We ran LDA on ordered W0.75Mo0.25S1.75Te0.25 in Cm and found that its mh* (harmonic average over directions) is 0.779 mₑ.
We ran r2SCAN on NbK3Se4 in R3c and found that its mh* (harmonic average over directions) is 1.173 mₑ.
When Hf2GeSi3N8 in Pm is calculated with vdW-DF (remark: doubtful), the mh* (harmonic average over directions) is 2.088 mₑ.
When MoS2 (2H, P63/mmc) is measured, the hole mass is 0.8 m_e (in the basal plane, 20 K, ARPES). When 3R-MoS2 in R3m is calculated with PBE+D3(BJ), the mh* (harmonic average over directions) is 0.687 mₑ.
We ran revPBE on Na3PSe4 in P-42_1c and found that its mh* (harmonic average over directions) is 0.897 mₑ.
In experiments on MoSe2 (phase not stated), the hole mass is 0.75 m_e (monolayer, spin-resolved, heavier of two spin-split valence bands). When 3R-MoSe2 in R3m is calculated with PBE+D3(BJ), the mh* (harmonic average over directions) is 0.887 mₑ.
When GeSc2Se3S in Imm2 is calculated with PBE, the mh* (harmonic average over directions) is 0.505 mₑ and the ΔH_mix relative to GeSc2Se4 (I-4m2) and GeSc2S4 (I-4m2) is 5.276 meV atom⁻¹.
When Zn2Mg5O7 in C2/m is calculated with PBEsol, the mh* (harmonic average over directions) is 1.570 mₑ, the G_Hill is 106.4 GPa and the Young's modulus E in the Hill approximation is 262.8 GPa.
We ran r2SCAN+rVV10 on a sheet of Bi3SbSeTe5 in Cm (2 layers) (remark: doubtful) and found that its mh* (harmonic average over directions) is 2.037 mₑ.
We ran r2SCAN on ordered In0.5Al0.25Ga0.25P0.75As0.25 in Amm2 and found that its mh* (harmonic average over directions) is 0.217 mₑ, its highest Γ-point phonon frequency of the simulation cell is 407.6 cm^-1 and its ΔH_mix relative to In2Ga2P3As (Amm2) and In2Al2P3As (Amm2) is 4.674 meV atom⁻¹.
When Hf2SnSr3O9 in Cmmm is calculated with r2SCAN (remark: doubtful), the mh* (harmonic average over directions) is 1.187 mₑ.
When ordered In0.2Ga0.8As in R3m is calculated with r2SCAN, the mh* (harmonic average over directions) is 0.118 mₑ.
We ran LDA on an isolated sheet of InTe in R3m (3 layers) and found that its mh* (harmonic average over directions) is 0.856 mₑ.
When a sheet of MgZnBr4 in P2/m (2 layers) is calculated with PBE+D3, the mh* (harmonic average over directions) is 0.920 mₑ.
When NbYO4 in P2/c is calculated with PBEsol, the mh* (harmonic average over directions) is 1.718 mₑ, the G_Hill is 69.78 GPa, the Young's modulus E in the Hill approximation is 182.9 GPa, the Poisson's ratio (Voigt–Reuss–Hill average) is 0.310 and the polycrystalline longitudinal sound velocity is 6.700 km s⁻¹.
When ordered In0.75Ga0.25Te0.25Se0.75 in Cm is calculated with optB88-vdW (remark: doubtful: the gap is so narrow that the bands may be inverted), the mh* (harmonic average over directions) is 0.102 mₑ.